magnesia; HSE06@PBE; calculated bandgap: 6.52 eV; vs measured: band gap 7.8 eV (direct)
Ga₄PN₃ in P4̄3m, cubic, same cell size and shape as Al₄PN₃; PBEsol; B0: 185 GPa
CsLuS2 in P63/mmc; HSE06; calculated bandgap: 3.06 eV
ZrWO₅ in C2, monoclinic, ordered Amm2 structure; PBE (remark: doubtful: the gap is so narrow that the bands may be crossed or inverted); calculated bandgap: 0.14 eV
Cd3PBi in Pmm2; PBEsol; atomic volume: 27.2 Å³/atom
Cr₃Co₉O₁₆ in C222, orthorhombic; r2SCAN; largest atomic spin magnetic moment: 2.750 μB
CaAl₂HfO₆ in Pmma, orthorhombic, Pmma chemical order, 33% hetero-pairs; PBEsol; energy per atom referenced to the Imm2 atomic arrangement: 53.05 meV/atom
Au₂BiAsO₈ in C2, monoclinic, uniaxial [100] strain of +1%; CHGNet 0.3.0 (machine-learned potential); atomic volume: 16.9 Å³/atom
TaWC2 in Imma; PET-OMAD-S (machine-learned potential); formation energy: -0.24 eV/atom
TaPt₂S₆ in C2/m, monoclinic, same cell size and shape as TaPt₂Se₆; r²SCAN+D3(BJ); density of states within about 0.2 eV of the Fermi energy: 0.498 states/eV per atom
CuZn₅O₆ in P31m, trigonal; MACE-MPA-0 (machine-learned potential); formation energy: -1.37 eV/atom
beta-germanium(IV) nitride in P6₃/m, hexagonal, initial structure: P63/m; PBEsol+D3(BJ); calculated lowest direct band-gap energy E_dir: 1.864 eV
BiSbSeTe₂, two-dimensional crystal; HSE06@PBE (remark: doubtful); E_vac − E_CBM: 4.17 eV
CdBi2O6 in P42/mnm, on the lattice of ZnBi2O6; revTPSS (remark: doubtful); density of states within about 0.4 eV of the Fermi energy: 0.101 states/eV per atom
TiNi₂Al in Fm3̄m, cubic; MACE-MPA-0 (machine-learned potential); formation energy: -0.62 eV/atom
cubic BaF2 in Fm-3m; HSE06@PBE; calculated lowest direct band-gap energy E_dir: 8.757 eV; vs measured: smallest direct gap 11.0 eV (fluorite, single crystal, Γ15-Γ1 interband transition, above exciton peak, reflection spectra)
chalcopyrite zinc tin arsenide; PBEsol; B0: 61 GPa
LiTaRu₂ in Fm3̄m, cubic, same cell size and shape as LiWRu₂; PBE; elastic constant C44: 71.28 GPa; Poisson's ratio (Voigt–Reuss–Hill average): 0.351; vL (polycrystal): 5.236 km/s; polycrystalline transverse sound velocity: 2.506 km/s; Debye temperature (elastic): 350.1 K
HgAs₂O₆ in P3̄1m, trigonal, +2.25% biaxial strain parallel to (0001); PET-OMat-S (machine-learned potential); atomic volume: 12.4 Å³/atom; vs measured: unstrained HgAs2O6 (P-31m): volume 11.28 Å³/atom (293 K, diffraction)
LaHg₃ in Pm3̄m, cubic; r2SCAN; calculated bandgap: 0.00 eV
silicon dioxide in C2, monoclinic, -1% biaxial strain parallel to (001); HSE06@PBE; calculated bandgap: 7.53 eV; vs measured: unstrained SiO2 (phase not stated): band gap 9.0 eV (300 K)
MoCrSi2 in P21, -1.6% biaxial strain in the (001) plane; PBEsol; unit cell dimension a: 4.627 Å; unit cell dimension b: 4.646 Å; unit-cell parameter c: 4.763 Å; theoretical density: 6.621 g/cm^3; mean nearest-neighbour distance: 2.350 Å; minimum first-shell distance around Si: 2.303 Å
Cs₂In₂Br₃F₃ in R3m, rhombohedral; PBE; hole conductivity effective mass (directional harmonic mean): 1.261 m₀
TeMoO₆, two-dimensional crystal, biaxial strain ε∥ = +4.5%; PBEsol; mean nearest-neighbour distance: 1.825 Å; thickness t measured between outermost atomic centres: 6.095 Å
TaNbO₄ in P4̄2₁m, tetragonal; PET-OMat-S (machine-learned potential); elastic constant C44: 69.06 GPa
ZnSnN2 in R3m; MACE-MPA-0 (machine-learned potential); atomic volume: 14.1 Å³/atom
T2-MgAl2C2 in P-3m1, -2.4% biaxial strain in the (11-20) plane, other dimensions held; LDA; average electron effective mass: 0.36 m₀
Al₂CTe in R3m, rhombohedral; RPBE+D3 (remark: doubtful: it includes the strain energy of another functional's geometry); formation energy: 0.01 eV/atom
MnBSbO5 in P3121; PBE+U; formation energy: -2.02 eV/atom
SnSb in Pmna, -2% biaxial strain in the (001) plane; PBEsol (remark: doubtful); elastic strain energy: 5.074 meV/atom
Mn₂IrPd in C2/m, monoclinic; MACE-MPA-0 (machine-learned potential); atomic volume: 14.5 Å³/atom
SiGe in Pmma, orthorhombic, -1% biaxial strain parallel to (100); PET-OMAD-S (machine-learned potential) (remark: without LO-TO splitting); top zone-centre optical mode: 483 cm^-1; vs measured: Si0.5Ge0.5 (diamond-type random alloy, Fd-3m): highest zone-centre phonon 490 cm⁻¹ (film, 300 K, Raman scattering)